SrMgZnF6 (No. 149) (biaxial ε_∥ = -1%, (0001) plane) was studied in HSE06, where its volume equals 14.0 Å³/atom.
Within PET-OMat-S (machine-learned potential), SbB3P3As (No. 8) is found to have a volume of 17.0 Å³/atom.
Within LDA, L10 NiPt (No. 123) (biaxial ε_∥ = +2.4%, (100) plane) is found to have a volume of 12.9 Å³/atom.
Within r2SCAN, Ag8In (No. 139) is found to have a volume of 17.7 Å³/atom.
NiAlAsSe (No. 160) was studied in BEEF-vdW, where its volume equals 21.5 Å³/atom.
Zn2NiO3 (No. 164) was studied in rigid-ion Morse (force field), where its volume equals 9.1 Å³/atom.
Within HSE06, Sr2ZrIrO6 (No. 12) is found to have a volume of 12.9 Å³/atom.
LiCu7O4 (No. 12) was studied in r2SCAN, where its volume equals 12.7 Å³/atom.
Within r2SCAN, NbRu3O8 (No. 12) (biaxial ε_∥ = -1%, (001) plane) is found to have a volume of 10.8 Å³/atom.
Within MACE-MPA-0+D3(BJ) (machine-learned potential), SnSSe (No. 36) is found to have a volume of 23.9 Å³/atom.
Zr5C4O (Immm) was studied in LDA, where its volume equals 12.4 Å³/atom.
In the lab, unstrained Ru2Ge3 (Pbcn) shows a volume of 15.11 Å³/atom (diffraction). Ru2Ge3 (No. 167) (biaxial ε_∥ = +1%, (10-10) plane) was studied in MACE-MPA-0 (machine-learned potential), where its volume equals 17.1 Å³/atom.
Within r2SCAN, Mn14FeSn (No. 38) (remark: doubtful) is found to have a volume of 15.3 Å³/atom.
When CsVCl3 (P63/mmc) is measured, the volume is 26.79 Å³/atom (diffraction). Within PET-OMat-S (machine-learned potential), CsVCl3 (No. 194) is found to have a volume of 29.8 Å³/atom.
Pt4S (No. 114) was studied in PET-OMat-S (machine-learned potential), where its volume equals 15.6 Å³/atom.
Within r2SCAN, ordered Sc4.5Al1.5N (No. 164) (16 GPa) is found to have a volume of 16.3 Å³/atom.
Within PBEsol, HfTa3W4 (P4/mmm) is found to have a volume of 16.8 Å³/atom.
Zr2WAu (No. 123) was studied in PBEsol, where its volume equals 18.8 Å³/atom.
Within PET-OMat-S (machine-learned potential), La2PtO4 (No. 139) is found to have a volume of 15.4 Å³/atom.
SnSTe (No. 53) was studied in r2SCAN+rVV10, where its volume equals 30.1 Å³/atom.
Rb2TiBr4I2 (No. 12) was studied in r2SCAN, where its volume equals 36.2 Å³/atom.
B3Al4As6Sb (No. 44) was studied in PBEsol, where its volume equals 19.4 Å³/atom.
Within PBEsol, Mn2IrAl2B2 (No. 65) is found to have a volume of 10.2 Å³/atom.
ordered Sc2S0.5Se2.5 (No. 12) (uniaxial strain ∥ [100]: +1.6%) was studied in PBEsol, where its volume equals 22.8 Å³/atom.